DFT-LDA run on InAl3As2Sb2 (Pmm2) finished: atomic volume = 26.4 Å³/atom
DFT-LDA run on NaAgSc2TeSe3 (Pmmm) finished: atomic volume = 21.3 Å³/atom
GGA-PBEsol run on Rb3KHg2O4 (Amm2) finished: atomic volume = 23.4 Å³/atom
MACE-MPA-0 (machine-learned potential) run on BaNi2P2 (I4/mmm) finished: atomic volume = 18.7 Å³/atom
PET-OMat-S (machine-learned potential) run on In2NP (P3m1) finished: atomic volume = 21.0 Å³/atom
GGA-PBEsol run on palladium ditelluride (C2/m) finished: atomic volume = 23.9 Å³/atom; vs experimental value: PdTe2 (P-3m1): volume = 23.90 Å³/atom (113 K, diffraction)
r2SCAN meta-GGA run on SnSiO4 (Fmmm) finished: atomic volume = 22.8 Å³/atom
GGA-PBE run on rock-salt zirconium(IV) carbide (Fm-3m) finished: atomic volume = 13.1 Å³/atom; vs experimental value: volume = 12.98 Å³/atom (298 K, diffraction)
GGA-PBEsol run on Li4In2AlAs (C2/m) finished: atomic volume = 17.5 Å³/atom
GGA-PBE run on hafnium monosilicide (P63/mmc) finished: atomic volume = 20.2 Å³/atom; vs experimental value: HfSi (Pnma): volume = 16.97 Å³/atom (diffraction)
DFT-LDA run on TiO2 (Pnma) finished: atomic volume = 16.1 Å³/atom; vs experimental value: TiO2 (P42/mnm): volume = 10.39 Å³/atom (300 K, diffraction)
DFT-LDA run on K2PtS2 (Immm) finished: atomic volume = 22.6 Å³/atom; vs experimental value: volume = 23.82 Å³/atom (diffraction)
GGA-PBEsol run on SiGe2N4 (Fd-3m) finished: atomic volume = 9.4 Å³/atom
PET-OMat-S (machine-learned potential) run on GaAlPSb (R3m) finished: atomic volume = 25.1 Å³/atom
GGA-PBEsol run on strontium titanium trioxide (P4/mbm) finished: atomic volume = 11.8 Å³/atom; vs experimental value: SrTiO3 (Pm-3m): volume = 11.85 Å³/atom (diffraction)
MACE-MPA-0 (machine-learned potential) run on AuAg3 (R-3m) finished: atomic volume = 18.0 Å³/atom